Calculated properties

r2SCAN gives Fe₂Hf (Fd3̄m, no. 227) a net magnetic moment μ of 1.24 μB/atom. In experiments on Fe2Hf (Fd-3m), the saturation moment per atom is 1.12 μB (4.2 K, saturation magnetization).
r2SCAN gives ordered Na₀.₅Li₀.₅O (P3m1, no. 156) a volume of 10.3 Å³ per atom.